Computed values

We ran PBEsol0 on rhombohedral AsBrMo (space group R3m, No. 160) and found that its calculated minimum direct band gap is 2.099 eV.

We ran r2SCAN+rVV10 on orthorhombic boron nitride (space group Fmm2, No. 42) and found that its atomic volume is 8.9 Å³/atom. Measurements on BN (F-43m) find a volume of 5.91 Å³/atom (diffraction).

When cubic CoFe (space group Pm-3m, No. 221) (+2% [111] uniaxial strain, lateral dimensions fixed) is calculated with PBEsol, the net magnetization is 2.23 μB/atom. In the lab, unstrained CoFe (Pm-3m) shows a saturation moment per atom of 2.4 μB (nearly complete atomic order).

When tetragonal vanadyl molybdate (space group P4/n, No. 85) is calculated with r2SCAN, the highest spin moment of any atom is 0.967 μB. Experiment gives it an ordered moment of 0.41 μB (for V, 2 K, neutron powder diffraction).

When cubic N2Pr (space group Fm-3m, No. 225) (under 6 GPa) is calculated with PBEsol, the length of lattice vector a is 5.637 Å, the ρ is 6.263 g cm⁻³ and the mean nearest-neighbour (NN) spacing is 2.441 Å.

When hexagonal MnNiP (space group P-62m, No. 189) is calculated with LDA (remark: doubtful: it includes the strain energy of another functional's geometry), the E_form is -0.58 eV/atom.

We ran EAM (force field) on hexagonal Ni6TaW (space group P-6m2, No. 187) (ε_biax = -1.6% in the (0001) plane) and found that its strain energy is 9.284 meV/atom and its average in-plane stress (σxx + σyy)/2 (tensile > 0) is -8.230 GPa.

We ran PBE on TaNbCo6 (space group P-6m2) (-1.2% biaxial strain in the (0001) plane) and found that its density of states within about 0.2 eV of the Fermi energy is 0.931 states/eV per atom.

We ran PBE on hexagonal CrLaZn4 (space group P-62m, No. 189) and found that its length of lattice vector a is 9.590 Å and its lattice parameter c is 4.308 Å.

We ran PBE on tetragonal barium titanium oxide and found that its relative energy vs. the Pm-3m polymorph is -10.13 meV/atom.

When MgCd2HgSe4 (space group Cm) is calculated with SevenNet-l3i5+D3(BJ) (machine-learned potential) (remark: without LO-TO splitting), the top zone-centre optical mode is 272 cm⁻¹.

We ran PBE on Ni4AuCuSn2 (space group Amm2) (-0.5% uniaxial strain along [100]) and found that its density of states within about 0.2 eV of the Fermi energy is 0.581 states/eV per atom.

We ran PBE on trigonal ordered Ga0.5Al0.5N (space group P3m1, No. 156) (uniaxially strained by +1% along [1-100]) and found that its me* is 0.23 m_e.

We ran LDA on a sheet of vanadium disulfide (uniaxially strained by -1.5% along a shortest lattice vector) and found that its net magnetization is 0.00 μB/atom.

We ran LDA on HgZn2In (space group F-43m) and found that its wavenumber of the lowest-lying optical phonon at the Brillouin zone centre (negative if imaginary) is 54.57 cm⁻¹.

We ran PET-OMAD-S (machine-learned potential) on monoclinic ordered Ge0.75Si0.25 (space group C2/m, No. 12) (ε_biax = +1.6% in the (100) plane) (remark: without LO-TO splitting) and found that its top zone-centre optical mode is 428 cm⁻¹.